Crystal  Space group  Case  Method  Remark  Result  experimental value
tetragonal perovskite BaPbO3  -  +2% equibiaxial strain in (100), other strain components zero  MACE-MPA-0 (machine-learned potential)  -  energy relative to the unstrained structure 8.970 meV per atom; mean in-plane stress σ_∥ (positive = tensile) 4.144 GPa  -
MgCa3O4  P-43m  -  HSE06 hybrid DFT  without LO-TO splitting  ω_max(Γ) 479 cm^-1  -
monoclinic Ga2O3  -  -  PET-OMAD-S (machine-learned potential)  -  G_VRH 73.28 GPa; VRH Young's modulus 191.5 GPa; Poisson's ratio (Voigt–Reuss–Hill average) 0.307; polycrystalline longitudinal elastic wave velocity v_l 6.684 km/s; speed of sound (shear waves, polycrystal) 3.528 km/s; Debye temperature from elastic constants 535.0 K  shear modulus = 79.9 GPa (single crystal, resonant ultrasound spectroscopy), Young's modulus = 228 GPa (β, single crystal), Poisson's ratio = 0.31 (single crystal, resonant ultrasound spectroscopy), Debye temperature = 738 K
Cu2ZnSiO4  I-4  -  r2SCAN meta-GGA  without LO-TO splitting  ω_max(Γ) 871 cm^-1  -
KRbLaYS4  P2/m, no. 10  -  HISS  -  calculated band-gap energy 3.77 eV  -
MgTi2Au3  P4/mmm, no. 123  -  r2SCAN meta-GGA  without LO-TO splitting  ω_max(Γ) 241 cm^-1  -
Cu2HgGeTe2SSe  Cm, no. 8  +1.2% strain applied along the [001] axis  DFT (PBEsol)  -  mean atomic volume 24.5 Å3/atom  -
B3N2P  I-4m2  at 3 GPa  GFN1-xTB (tight binding)  -  mean atomic volume 7.7 Å3/atom  -
WInO4  Cmmm, no. 65  (001) biaxial strain, ε = +1%  vdW-DF-cx  -  density of electronic states g(E) within roughly 0.2 eV on either side of the Fermi level 0.208 states/eV per atom; energy relative to the unstrained structure 2.048 meV per atom; mean in-plane stress σ_∥ (positive = tensile) 2.696 GPa  -
Ru5Ni  P-6m2, no. 187  at the lattice parameters of Ru5Pt  HISS+SOC  -  density of electronic states g(E) within roughly 0.2 eV on either side of the Fermi level 0.701 states/eV per atom  -
Cu6AuAl  P-6m2, no. 187  -  DFT (PBEsol)  -  ρ(300 K) 4.9 μΩ·cm  -
tiemannite (HgSe)  -  (110) biaxial strain, ε = -1%  PBEsol+D3  without LO-TO splitting  ω_max(Γ) 142 cm^-1  unstrained HgSe (F-43m): highest zone-centre phonon = 132 cm⁻¹ (far-infrared reflectivity)
In5GaAs6  P31m, no. 157  at the lattice parameters of In5GaP6  r2SCAN meta-GGA  -  calculated band-gap energy 0.78 eV  -
CuAgCoBr4  I-4, no. 82  -  CHGNet 0.3.0 (machine-learned potential)  -  mean atomic volume 28.8 Å3/atom  -
CdZn5Te6  P3m1  -  r2SCAN meta-GGA  -  enthalpy of formation -0.55 eV atom⁻¹  -
Hf2GaC  P63/mmc, no. 194  -  AM05  -  mean atomic volume 15.9 Å3/atom  -
white tin (Sn)  -  -3% strain applied along the [110] axis  TPSS  -  density of electronic states g(E) within roughly 0.2 eV on either side of the Fermi level 0.475 states/eV per atom; mean Fermi velocity ⟨v_F⟩ 12.65 10⁵ m/s  -
Ag2HgGeS2Te2  C2, no. 5  -1.5% strain applied along the [010] axis  DFT (PBEsol)  -  lowest zone-center optical phonon frequency (negative if imaginary) 23.91 cm^-1  -
L12 Pt3In  -  (111) biaxial strain, ε = +1.6%  DFT-LDA  -  mean atomic volume 15.8 Å3/atom  unstrained Pt3In (Pm-3m): volume = 15.86 Å³/atom (diffraction)
Mg4IrCuSn2  P-6m2, no. 187  -  MS-PBEl  -  density of electronic states g(E) within roughly 0.2 eV on either side of the Fermi level 0.278 states/eV per atom  -
Al3Ru2  P-3m1, no. 164  -  HSE06 hybrid DFT  -  mean atomic volume 15.1 Å3/atom  -
ZrW2O8  P-3m1  -  HSE06+D3  -  maximum zone-centre vibrational frequency of the computational cell 1072 cm^-1  -
K3RbPd2O4  Cm, no. 8  -  DFT (PBEsol)  -  G_VRH 21.25 GPa; VRH Young's modulus 57.03 GPa; maximum zone-centre vibrational frequency of the computational cell 528.6 cm^-1; enthalpy of mixing ΔH_mix from the Immm end members Rb2PdO2 and K2PdO2 4.060 meV per atom; Poisson's ratio (Voigt–Reuss–Hill average) 0.342; polycrystalline longitudinal elastic wave velocity v_l 4.258 km/s  -
NbIr4  I4/m  -  DFT (PBEsol)  -  enthalpy of formation -0.34 eV atom⁻¹  -
CsRbCd2P2  P4mm, no. 99  -  DFT-LDA  doubtful: it includes the strain energy of another functional's geometry  enthalpy of formation -0.36 eV atom⁻¹  -
Cs2MgPbSeS3  Cm, no. 8  -  HSE06 hybrid DFT  -  calculated band-gap energy 2.37 eV  -
MoNAs  Cmc21  -  DFT-LDA  -  enthalpy of formation -0.44 eV atom⁻¹  -
LiAu2BiCl6  R-3, no. 148  -  CAM-B3LYP  -  calculated band-gap energy 6.27 eV  -
BaTa2F6  P-31m, no. 162  -  SevenNet-l3i5 (machine-learned potential)  -  mean atomic volume 16.2 Å3/atom  -
In4GaP2Sb3  R3m  +1% biaxial strain in the (0001) plane  TM  -  calculated band-gap energy 0.00 eV  -
RbNa2Sc3Te6  Cm, no. 8  -  HSE06 hybrid DFT  without LO-TO splitting  ω_max(Γ) 256 cm^-1  -
SrRu2GeP  I4mm, no. 107  -  SCAN  -  mean atomic volume 18.2 Å3/atom  -